[GW (G₀W₀@HSE06)] TlRbCl4 (space group I41/a, No. 88), start: HSE06: calculated bandgap = 5.61 eV
[DFT (r2SCAN)] Ti4AlN3 MAX phase: enthalpy of formation = -1.64 eV/atom
[r²SCAN+U] CrAl2FeO6 (space group R3, No. 146): G = 129.3 GPa, Young's modulus E = 328 GPa
[DFT (r2SCAN)] Li4MoTc2O12 (space group Pnma): QTAIM atomic charge q(O) = -0.97 e
[hybrid DFT (HSE06)] La2TaSbO8 (space group P-1): calculated bandgap = 5.07 eV
[r²SCAN+rVV10] NbCr2YS6 (space group R-3, No. 148): enthalpy of formation = -1.36 eV/atom
[DFT (PBE)] Pt2U4C3 (space group P4/mmm, No. 123): magnetic moment = 0.64 μB per atom
[r²SCAN+U, with Eu²⁺ and U = 5 eV] Eu2BN2Br (space group R-3m, No. 166): position of the lowest unoccupied 4f level (r2SCAN+U) = 11.2 eV, highest filled 4f level in r2SCAN+U = 1.0 eV
[hybrid DFT (HSE06)] LiInGeSe4 (space group I-4): calculated bandgap = 2.86 eV
[DFT (r2SCAN)] Cu3Sn (space group P63/mmc): bulk elastic modulus = 124 GPa [experimental value: Cu3Sn (Pmmn): bulk modulus 113.8 GPa (ultrasonic pulse-echo)]
[a learned potential (on structures that it relaxed and DFT didn't)] NaMnB2O5 (space group C2/c), ion: Na, by: vacancy, directions: 1: diffusion barrier of sodium vacancies along the easiest route, computed with a machine-learning force field (MLFF) = 1.41 eV
[DFT (PBE)] tetragonal YLiO2 (space group I41/amd, No. 141): ρ = 4.08 g/cm^3, E_compound − E_competing phases = 27 meV per atom, E_coh per atom = 5.92 eV/atom [experimental value: YLiO2 (phase not stated): density 4.12 g/cm³]
[DFT (r2SCAN)] Co2Li3Si2 (space group R-3m, No. 166): enthalpy of formation = -0.30 eV/atom
[DFT (PBEsol)] Cs2CeP2O8 (space group P-3m1, No. 164), compare: mixture: V_PBEsol = 20.12 Å³/atom, E_f (PBEsol) = -2.635 eV/atom
[DFT (r2SCAN)] PtYP (space group P63/mmc, No. 194): volume per atom = 19.0 Å³/atom
[r²SCAN+rVV10] Hg3TlO2F3 (space group Cm, No. 8): volume per atom = 16.4 Å³/atom